r2SCAN+U run on FeCuLiF6 (Pc, monoclinic) finished: maximum on-site magnetic moment = 4.04 Bohr magnetons, magnetic polarization J = 0.47 T, energy change from FM to the most stable non-FM ordering = -26 meV per magnetic atom
r2SCAN run on Ni3Ta2 (Immm, orthorhombic) finished: magnetization M = 0.2 Bohr magnetons per atom
r2SCAN run on SnCoRh2 (I4/mmm, tetragonal) finished: maximum on-site magnetic moment = 2.12 Bohr magnetons, magnetic polarization J = 0.54 T, magnitude of the spin polarization at the Fermi level = 23 %, energy change from FM to the most stable non-FM ordering = 55 meV per magnetic atom [measured: saturation moment per atom 0.61 μB]
r2SCAN0 run on antifluorite K2Te finished: theoretical band gap = 3.8 eV
r2SCAN run on FeSi2 (C2/m, monoclinic) finished: magnetization M = 0.0 Bohr magnetons per atom
r2SCANh run on chalcopyrite Ga0.5Al0.5As finished: E_f = -0.6 eV/atom
r2SCAN run on V2NaCsO6 (P-1, triclinic) finished: cell volume per atom = 17 Å³/atom
r2SCAN+U+rVV10 run on Mn2MoO4 (C2/c) finished: maximum on-site magnetic moment = 4.04 Bohr magnetons, magnetic polarization J = 0.00 T, energy change from FM to the most stable non-FM ordering = -90.2 meV per magnetic atom
a learned potential, which relaxed it where DFT didn't run on AlCuMnAs2 (P-4m2, tetragonal) finished: relaxed volume (MLIP only) = 19.30 Å³/atom, MLIP formation energy of the MLIP-relaxed structure = -0.242 eV/atom, energy relative to competing phases after MLIP-only relaxation = 156 meV atom⁻¹
PBE run on CsKSe (P4/nmm) finished: cell volume per atom = 45 Å³/atom
PBE run on VTa2CAs (Cmcm, orthorhombic) finished: ρ = 11.83 g/cm3, energy relative to competing phases = 41 meV atom⁻¹, crystal binding energy relative to isolated atoms = 7.04 eV/atom, electronic DOS g(EF) = 0.60 per eV per atom
r2SCAN run on Ga3ZnZr6 (Amm2, orthorhombic) finished: magnetization M = 0.0 Bohr magnetons per atom
r2SCAN run on SnAuNa (Pnma, orthorhombic) finished: E_f = -0.4 eV/atom
HSE06+D3 run on PdPb3O4 (P4mm, tetragonal) finished: cell volume per atom = 18 Å³/atom
PBE run on LaBa2SbO6 (C2/m, monoclinic) finished: theoretical smallest direct band-gap energy Eg,dir = 3.77 eV
PBE run on GdKTe2 (R-3m, rhombohedral) finished: ρ = 5.09 g/cm3, energy relative to competing phases = -135 meV atom⁻¹, crystal binding energy relative to isolated atoms = 3.77 eV/atom
r2SCAN run on TlLi2BO3 (C2/m, monoclinic) finished: E_f = -2.0 eV/atom
PBE run on GaPd7 (P-6m2, hexagonal) finished: cell volume per atom = 15 Å³/atom
r2SCAN run on BeRu2V (Fm-3m, cubic) finished: bulk modulus = 260 GPa
r2SCAN run on Mn6P2Se3 (R3m, rhombohedral) finished: theoretical smallest direct band-gap energy Eg,dir = 0.86 eV
r2SCAN+U run on TiNiO2F2 (I41md, tetragonal) finished: energy relative to competing phases = 5 meV atom⁻¹
PBE run on Pt3La4As2Te2 (Imm2, orthorhombic) finished: magnetization M = 0.0 Bohr magnetons per atom
r2SCAN run on MnCd3Se4 (Pmn21, orthorhombic) finished: theoretical band gap = 1.3 eV
r2SCANh run on Tb3ONSe2 (C2/m, monoclinic) finished: E_f = -2.6 eV/atom